First-principles data

SevenNet-l3i5 (machine-learned potential) gives Cd2Hg2Se3Te (P3m1) a mean atomic volume of 32.0 A^3/atom.
r²SCAN+rVV10 gives Cs4AuCuAs2 (C2/m) (+0.75% uniaxial strain along [100]) an E(ε) − E(0) of 0.125 meV per atom and a σ<sub>uniaxial</sub> (tensile > 0) of 0.153 GPa.
HSE06 predicts that NiCu<sub>7</sub> (Fm-3m) has a mean atomic volume of 11.7 A^3/atom.
r²SCAN gives Al<sub>6</sub>PAs<sub>5</sub> (P-4m2) a calculated band gap E<sub>g</sub> of 1.72 eV.
PBEsol predicts that C40 VSi<sub>2</sub> (P6<sub>2</sub>22) (under biaxial strain of -1% in the (11-20) plane) has a mean atomic volume of 12.2 A^3/atom. Experimentally, unstrained VSi2 (P6422) has a volume of 12.82 Å³/atom (diffraction).
PET-OMat-S+D3(BJ) (machine-learned potential) gives MgV<sub>2</sub>Cl<sub>6</sub> (C2/m) (remark: not the ground state) a bulk modulus B of 27 GPa.
SG4 gives Cu<sub>2</sub>GeTe<sub>3</sub> (Imm2) a calculated band gap E<sub>g</sub> of 0.00 eV.
LDA gives CsLaTe<sub>2</sub> (P6<sub>3</sub>/mmc) a formation energy of -1.48 eV per atom.
HSE06 gives CdPb<sub>5</sub>S<sub>2</sub>Se<sub>4</sub> (P1) (same cell size and shape as CdHg<sub>5</sub>S<sub>2</sub>Se<sub>4</sub>) a calculated band gap E<sub>g</sub> of 0.79 eV.
HSE06 gives Lu<sub>4</sub>N<sub>2</sub>O<sub>3</sub> (C2/m) a calculated minimum vertical band gap of 3.285 eV.
HSEsol gives CdAg (P4/nmm) (remark: doubtful: the k-mesh, or the interpolation on it, may be too coarse) a mean density of states in a window of roughly ±0.2 eV centred on E<sub>F</sub> of 0.221 states/eV per atom and a mean Fermi velocity ⟨v<sub>F</sub>⟩ of 14.07 10⁵ m/s.
r²SCAN gives Ba<sub>2</sub>Co<sub>2</sub>RhAuB<sub>4</sub> (C222) a mean atomic volume of 16.5 A^3/atom.